Calculated properties

Task: estimate the DFT-r2SCAN result for ordered Cs0.5K0.5F (R-3m) (remark: without LO-TO splitting).
Answer: ω_max(Γ) 247 cm-1

Q: What does r²SCAN+D3(BJ)-ATM give for GaO8V2Y (I-4) (on the lattice of YScV2O8) (remark: without LO-TO splitting)?
A: The ω_max(Γ) is 818 cm-1.

Task: estimate the DFT-PBEsol result for CuGeSbTe (R3m) (+1.2% shear strain between [0001] and [11-20]) (remark: without LO-TO splitting).
Answer: ω_max(Γ) 232 cm-1

Task: estimate the HSEsol result for AgMoTaW (Pmmm) (remark: without LO-TO splitting).
Answer: ω_max(Γ) 258 cm-1

Task: estimate the DFT-r2SCAN result for tetragonal YNbO4 (I41/a) (remark: without LO-TO splitting).
Answer: ω_max(Γ) 801 cm-1
In experiments on YNbO4 (M fergusonite (monoclinic), C2/c), the highest zone-centre phonon is 832 cm⁻¹ (Raman-active modes only, Raman spectroscopy).

Task: estimate the DFT-PBEsol result for Al9Ni2Sr (P6/mmm) (remark: without LO-TO splitting).
Answer: ω_max(Γ) 458 cm-1

Task: estimate the BEEF-vdW result for ordered Cd0.25Hg0.75Te (Amm2) (remark: without LO-TO splitting).
Answer: ω_max(Γ) 128 cm-1

Q: What does HSEsol give for B1 scandium monosulphide (+1.2% uniaxial strain along [110]) (remark: without LO-TO splitting)?
A: The ω_max(Γ) is 344 cm-1.

Task: estimate the DFT-HSE06 result for AuPbSb (F-43m) (remark: without LO-TO splitting).
Answer: ω_max(Γ) 84 cm-1

Task: estimate the DFT-PBEsol result for Ge2Na5 (R-3m) (remark: without LO-TO splitting).
Answer: ω_max(Γ) 199 cm-1

Q: What does MACE-MPA-0 (machine-learned potential) give for Ag2Al2La (I4/mmm) (remark: without LO-TO splitting)?
A: The ω_max(Γ) is 296 cm-1.

Q: What does DFT-PBEsol give for In2Pd (I4/mcm) (+1.6% biaxial strain in the (100) plane) (remark: without LO-TO splitting)?
A: The ω_max(Γ) is 196 cm-1.

Q: What does PET-MAD-S 1.6 (machine-learned potential) give for Al6CuPt (P4/mmm) (remark: without LO-TO splitting)?
A: The ω_max(Γ) is 371 cm-1.

Q: What does DFT-r2SCAN give for ordered ZrMoAl0.75Ga0.25 (Amm2) (-1.2% biaxial strain in the (001) plane) (remark: without LO-TO splitting)?
A: The ω_max(Γ) is 372 cm-1.

Q: What does r²SCAN+D3(BJ)-ATM give for rhombohedral lanthanum aluminium oxide (R-3c) (remark: without LO-TO splitting)?
A: The ω_max(Γ) is 775 cm-1.

Q: What does HSE06+D3 give for Sb2S2Se (R-3m) (-1.5% biaxial strain in the (0001) plane) (remark: without LO-TO splitting)?
A: The ω_max(Γ) is 305 cm-1.

Q: What does PET-OMat-S (machine-learned potential) give for Mo2N3Ta (R32) (remark: without LO-TO splitting)?
A: The ω_max(Γ) is 559 cm-1.

Q: What does DFT-PBEsol give for AsBGa3N3 (P3m1) (remark: without LO-TO splitting)?
A: The ω_max(Γ) is 853 cm-1.

Task: estimate the DFT-HSE06 result for CoNi4Zr (F-43m) (at 2.5 GPa) (remark: without LO-TO splitting).
Answer: ω_max(Γ) 390 cm-1

Q: What does r²SCAN+D3(BJ) give for MgGeO3 (magnesium metagermanate) (P2_1/m) (+3.6% biaxial strain in the (001) plane) (remark: without LO-TO splitting)?
A: The ω_max(Γ) is 829 cm-1.
When unstrained MgGeO3 (R-3) is measured, the highest zone-centre phonon is 719 cm⁻¹ (powder, 293 K, Raman spectroscopy).

Q: What does DFT-r2SCAN give for AlAs (aluminium arsenide) (remark: without LO-TO splitting)?
A: The ω_max(Γ) is 358 cm-1.
Experimentally, it has a highest zone-centre phonon of 363 cm⁻¹ (zinc blende, Raman).

Task: estimate the DFT-r2SCAN result for Al2B3N5 (Imm2) (-2% biaxial strain in the (001) plane) (remark: without LO-TO splitting).
Answer: ω_max(Γ) 1084 cm-1

Task: estimate the DFT-PBEsol result for HfLaNi2 (Amm2) (remark: without LO-TO splitting).
Answer: ω_max(Γ) 176 cm-1

Q: What does rev-vdW-DF2 give for MoAs2 (molybdenum diarsenide) (Fd-3m) (remark: without LO-TO splitting)?
A: The ω_max(Γ) is 325 cm-1.

Task: estimate the DFT-r2SCAN result for Sr5MgS6 (C2/m) (-2.4% uniaxial strain along [010]) (remark: without LO-TO splitting).
Answer: ω_max(Γ) 271 cm-1

Q: What does MACE-MPA-0 (machine-learned potential) give for CaO3Pd (C2/m) (remark: without LO-TO splitting)?
A: The ω_max(Γ) is 589 cm-1.

Task: estimate the B3LYP result for CdPSb (C2) (+1% uniaxial strain along [100]) (remark: without LO-TO splitting).
Answer: ω_max(Γ) 408 cm-1

Task: estimate the DFT-PBEsol result for AgLu3O6 (P2/m) (remark: without LO-TO splitting).
Answer: ω_max(Γ) 674 cm-1

Q: What does DFT-PBEsol give for MgPbSSe (R3m) (remark: without LO-TO splitting)?
A: The ω_max(Γ) is 231 cm-1.

Task: estimate the HSE12 result for AgCsF6Hf (P312) (remark: without LO-TO splitting).
Answer: ω_max(Γ) 582 cm-1

Task: estimate the DFT-r2SCAN result for AlCo2Cr (Fm-3m) (+1% biaxial strain in the (001) plane) (remark: without LO-TO splitting).
Answer: ω_max(Γ) 362 cm-1

Q: What does DFT (LDA) give for CdI6Pb2 (P-31m) (at 3 GPa) (remark: without LO-TO splitting)?
A: The ω_max(Γ) is 143 cm-1.